KMgO2Rb (space group I4mm, No. 107) by DFT (LDA) (remark: without LO-TO splitting) => highest Γ-point phonon frequency 808 cm^-1
Fr2BaSrF6 (space group Fm-3m), +2% biaxial strain in the (111) plane by DFT-r2SCAN (remark: without LO-TO splitting) => highest Γ-point phonon frequency 418 cm^-1
TaWPt6 (space group P-6m2) by DFT-HSE06 (remark: without LO-TO splitting) => highest Γ-point phonon frequency 201 cm^-1
AgHgLiSiTe4 (space group I-4, No. 82) by DFT-HSE06 (remark: without LO-TO splitting) => highest Γ-point phonon frequency 372 cm^-1
CaBe2As2 (space group P-3m1) by DFT-PBEsol (remark: without LO-TO splitting) => highest Γ-point phonon frequency 469 cm^-1
NbTe2Br2 (space group P-1), +3% biaxial strain in the (001) plane by r²SCAN+D3(BJ) (remark: without LO-TO splitting) => highest Γ-point phonon frequency 262 cm^-1
Ag2Al4CuIr (space group P3m1, No. 156), +0.8% uniaxial strain along [11-20] by DFT-r2SCAN (remark: without LO-TO splitting) => highest Γ-point phonon frequency 378 cm^-1
2H-tungsten(IV) selenide by PET-OMAD-S+D3(BJ) (machine-learned potential) (remark: without LO-TO splitting) => highest Γ-point phonon frequency 313 cm^-1 [observed: highest zone-centre phonon = 310 cm⁻¹ (resonant Raman scattering)]
YCuSeTe (space group R-3m) by MACE-MPA-0 (machine-learned potential) (remark: doubtful: it relaxed to a cell whose proportions differ from the given one's by over 8%; without LO-TO splitting) => highest Γ-point phonon frequency 211 cm^-1
Li2NbO6Ta (space group Amm2, No. 38), +0.5% biaxial strain in the (001) plane by DFT-PBEsol (remark: without LO-TO splitting) => highest Γ-point phonon frequency 874 cm^-1
sodium ozonide (space group P21, No. 4), +1% uniaxial strain along [001], other dimensions held by PET-OMat-S (machine-learned potential) (remark: without LO-TO splitting) => highest Γ-point phonon frequency 1051 cm^-1
Cd4Mg3Se2Te5 (space group R3m) by DFT-PBEsol (remark: without LO-TO splitting) => highest Γ-point phonon frequency 298 cm^-1
monoclinic Cu2S3Si, +3.6% shear strain between [010] and [100] by DFT-PBEsol (remark: without LO-TO splitting) => highest Γ-point phonon frequency 544 cm^-1
PtAg2Zn3 (space group P4/mmm) by DFT-PBEsol (remark: without LO-TO splitting) => highest Γ-point phonon frequency 198 cm^-1
AlAs4Ga2In (space group Pmm2, No. 25), +0.8% biaxial strain in the (001) plane by DFT-PBEsol (remark: without LO-TO splitting) => highest Γ-point phonon frequency 359 cm^-1
Ba3NbSn2O9 (space group P-3m1) by DFT-HSE06 (remark: without LO-TO splitting) => highest Γ-point phonon frequency 720 cm^-1